Calculations on VMnAs2Br2 (Pm, monoclinic) with SevenNet-0 (machine-learned potential) (remark: doubtful: it relaxed to a cell whose proportions differ from the given one's by over 8%; without LO-TO splitting) yield a highest-frequency Γ mode without LO–TO splitting of 280 1/cm. With PET-MAD-S 1.6 (machine-learned potential), we obtain for ZnPd (Pm-3m, cubic) (in the unit cell of AuZn) (remark: without LO-TO splitting) a highest-frequency Γ mode without LO–TO splitting of 136 1/cm. As measured, unstrained Zr0.5Ti0.5O2 (zirconium titanate, Zr/Ti disordered, Pbcn) has a highest zone-centre phonon of 790 cm⁻¹ (powder, Raman spectroscopy). With GGA-PBE, we obtain for ordered Zr0.5Ti0.5O2 (I-4m2, tetragonal) ((001) plane strained biaxially by -1.6%) (remark: without LO-TO splitting) a highest-frequency Γ mode without LO–TO splitting of 668 1/cm. With rev-vdW-DF2, we obtain for AlB2-type TiB2 (remark: without LO-TO splitting) a highest-frequency Γ mode without LO–TO splitting of 877 1/cm. With optB88-vdW, we obtain for ordered CdS0.5Te0.5 (P3m1, trigonal) (remark: without LO-TO splitting) a highest-frequency Γ mode without LO–TO splitting of 242 1/cm. In experiments on InN (F-43m), the highest zone-centre phonon is 457 cm⁻¹ (film, Raman scattering). With GGA-PBEsol, we obtain for wurtzite InN (P6_3mc, hexagonal) (-1% uniaxial deformation along [0001]) (remark: without LO-TO splitting) a highest-frequency Γ mode without LO–TO splitting of 567 1/cm. Calculations on NbZrSrBaO6 (P4mm, tetragonal) with SevenNet-0 (machine-learned potential) (remark: without LO-TO splitting) yield a highest-frequency Γ mode without LO–TO splitting of 641 1/cm. Calculations on W2TaN3 (P-6m2, hexagonal) with PET-OMAD-S (machine-learned potential) (remark: without LO-TO splitting) yield a highest-frequency Γ mode without LO–TO splitting of 502 1/cm. Calculations on Ca2Y2CP2 (P-6m2) with PET-MAD-S 1.6 (machine-learned potential) (remark: without LO-TO splitting) yield a highest-frequency Γ mode without LO–TO splitting of 441 1/cm. With SevenNet-l3i5 (machine-learned potential), we obtain for AlGa2YN4 (R3m, rhombohedral) (remark: without LO-TO splitting) a highest-frequency Γ mode without LO–TO splitting of 687 1/cm. When HgTe (zinc blende, F-43m) is measured, the highest zone-centre phonon is 116 cm⁻¹ (film, 1.5 K, resonant Raman scattering). With PW91, we obtain for rock-salt HgTe (Fm-3m) (remark: without LO-TO splitting) a highest-frequency Γ mode without LO–TO splitting of 78 1/cm. Calculations on BaSrTi2O6 (P4/mmm) (+0.75% uniaxial strain along [001]) with GGA-PBE (remark: without LO-TO splitting) yield a highest-frequency Γ mode without LO–TO splitting of 665 1/cm.